Calculated properties

Within r2SCAN-L, a Pt dopant on a Cu site (Pt<sub>Cu</sub>) in Ca<sub>2</sub>CuO<sub>3</sub> (Immm) (Pt doping level: 20%) (remark: doubtful: the average over energy may be far from the value at the Fermi level itself, and can even change the other way) is found to have a density of states within about 0.4 eV of the Fermi energy of 0.115 states/eV per atom. Within GGA-PBEsol, a Nb dopant on a Ga site (Nb<sub>Ga</sub>) in L12 Fe<sub>3</sub>Ga (1 of 8 replaced) is found to have a substitution energy of 0.97 eV. Within MACE-MPA-0 (machine-learned potential), a Fe dopant on a Ge site (Fe<sub>Ge</sub>) (4-fold site) in Ge<sub>3</sub>N<sub>4</sub> (I4<sub>1</sub>/amd) (1 of 12 replaced) is found to have a substitution energy of 1.01 eV. A neutral Pt-site vacancy (V<sub>Pt</sub>) in Zr<sub>3</sub>Ti<sub>2</sub>Pt<sub>3</sub> (P6<sub>3</sub>/mcm) (32 atoms per supercell, pure elements as reference) was studied in HSE06 (remark: doubtful: it includes the strain energy of another functional's geometry), where its formation energy equals 4.75 eV. AlBAs<sub>2</sub> (R3m) was studied in r2SCAN+D3(BJ), where its atomic volume equals 18.0 Å³/atom. the (11-20) SrSnTeO<sub>6</sub> surface (P312) (5.3 Å thick layer) was studied in HSE06, where its surface energy σ equals 1.07 J/m^2. AuZn<sub>5</sub> (P-62m) was studied in r²SCAN, where its length of lattice vector a equals 4.790 Å and its cell length c equals 4.380 Å. Within r2SCAN+SOC, a Li dopant on an Ag site (Li<sub>Ag</sub>) in Ba<sub>2</sub>AgZn<sub>3</sub> (Fmmm) (1 of 4 replaced) (remark: doubtful: it includes the strain energy of another functional's geometry) is found to have a substitution energy of 0.58 eV. Within r²SCAN, Nb2Mn3Rh (P63/mmc) is found to have a length of lattice vector a of 4.746 Å and a cell length c of 8.301 Å. CoFe (Cmme) was studied in GGA-PBEsol, where its atomic volume equals 10.9 Å³/atom. Measurements on CoFe (Pm-3m) find a volume of 11.66 Å³/atom (diffraction). Within HSE06, Hg<sub>2</sub>Mg<sub>2</sub>BeSe<sub>3</sub>Te<sub>2</sub> (Cm) is found to have a median ħω of optical transitions of 5.378 eV. A (001)-cut slab of Co<sub>2</sub>Pt (~11 Å thick, outermost Co replaced by Fe) was studied in r²SCAN, where its density of states within about 0.2 eV of the Fermi energy equals 0.786 states/eV per atom and its max. atomic spin moment m<sub>s</sub> equals 3.231 μB. Within r2SCAN+rVV10, ScInMn<sub>2</sub>O<sub>6</sub> (R3) is found to have a calculated largest gap near E<sub>F</sub> of 0.837 eV and a calculated E<sub>gap</sub> (HOMO-LUMO) of 0.334 eV. Within HSE06, Pd substituting for Au (next to 6 Au and 6 Cu) in Au7Cu2 (P-31m) (1 in 21) (remark: doubtful) is found to have a substitution energy of -0.57 eV. Within LDA, VRuGa (I4mm) is found to have a density of states within about 0.2 eV of the Fermi energy of 0.517 states/eV per atom and an average Fermi velocity of 3.238 10⁵ m/s. Within GGA-PBEsol, Pb substituting for Sn (next to 2 Ge and 2 Sn) in SnGe3 (P-1) (1 in 8) is found to have a substitution energy of 0.51 eV. Within LDA, Y3CoAl3Sn2 (P-62m) is found to have a density of states within about 0.2 eV of the Fermi energy of 0.373 states/eV per atom. Within HSE06, an O dopant on a S site (O<sub>S</sub>) in chalcopyrite CuBS<sub>2</sub> (1 of 16 replaced) (remark: doubtful: it includes the strain energy of another functional's geometry) is found to have a substitution energy of -1.73 eV. Within HSE06, neutral antisite Pt on the Ta sublattice (Pt<sub>Ta</sub>) in Ta<sub>2</sub>RuPt (I4/mmm) (32 atoms per supercell) is found to have a density of states within about 0.4 eV of the Fermi energy of 0.513 states/eV per atom. An Al dopant on a Zr site (Al<sub>Zr</sub>) in AlB2-type ZrB<sub>2</sub> (1 of 8 replaced) was studied in MACE-MPA-0 (machine-learned potential), where its substitution energy equals 3.77 eV. Within HSEsol, the (10-11) InGeBr<sub>3</sub> surface (R-3) (12.2 Å thick layer) is found to have a CBM depth below vacuum of 3.29 eV. Within r²SCAN, a neutral Ge-site vacancy (V<sub>Ge</sub>) in Mg<sub>2</sub>RhAl<sub>4</sub>Ge<sub>2</sub> (C2/m) (36 atoms per supercell) is found to have an average outward displacement of the defect's nearest neighbors of -0.075 Å and a maximum atomic displacement in the host lattice of 0.211 Å. A neutral Cl-site vacancy (V<sub>Cl</sub>) in RbCaCl<sub>3</sub> (R3c) (30 atoms per supercell, pure elements as reference) was studied in PET-OMat-S (machine-learned potential), where its formation energy equals 4.31 eV. Within MS-B86bl, the (11-20) Hf<sub>2</sub>PdNi<sub>3</sub>Al<sub>2</sub> surface (P3m1) (10.2 Å thick layer) is found to have an E<sub>vac</sub> − E<sub>F</sub> of 4.31 eV. Within HSE06, neutral antisite Sc on the Hf sublattice (Sc<sub>Hf</sub>) (site 2 of 3) in ScHf<sub>5</sub>N<sub>6</sub> (C2/m) (36 atoms per supercell, pure elements as reference) (remark: doubtful: it includes the strain energy of another functional's geometry) is found to have a formation energy of -1.00 eV. zinc blende MgS was studied in SCAN, where its atomic volume equals 22.6 Å³/atom. In experiments on MgS (Fm-3m), the volume is 17.61 Å³/atom (diffraction). A neutral Sb-site vacancy (V<sub>Sb</sub>) (site 1 of 3) in Sr<sub>2</sub>CaPd<sub>3</sub>Sb<sub>4</sub> (P-4m2) (30 atoms per supercell, pure elements as reference) was studied in r2SCAN+SOC (remark: doubtful: it includes the strain energy of another functional's geometry), where its formation energy equals 1.02 eV. The (010) surface of Ag2GeS2Te (Imm2) (11.9 Å film) was studied in PBEsol+D3(BJ) (remark: doubtful: it includes the strain energy of another functional's geometry), where its surface energy σ equals 0.54 J/m^2. Within HSE06, HfSc<sub>8</sub>Ge<sub>3</sub>N<sub>3</sub> (Cm) (middle pair) is found to have a density of states within about 0.4 eV of the Fermi energy of 0.440 states/eV per atom. Bi substituting for Pb in PbZn3S4 (P-43m) (1 in 4) was studied in r²SCAN, where its length of lattice vector a equals 5.696 Å, its mean distance between the dopant and its 4 nearest neighbours equals 2.707 Å and its relative variation of the volume per atom equals 0.189 %. A neutral W-site vacancy (V<sub>W</sub>) (site 2 of 2) in HfWO<sub>5</sub> (Pm) (28 atoms per supercell) was studied in r²SCAN, where its total spin magnetic moment of the cell equals 6.001 μB. An isolated sheet of Hf<sub>2</sub>SSe<sub>3</sub> (P2<sub>1</sub>/m) (2 layers thick) was studied in GLLB-SC (remark: doubtful), where its CBM effective mass equals 0.42 m_e.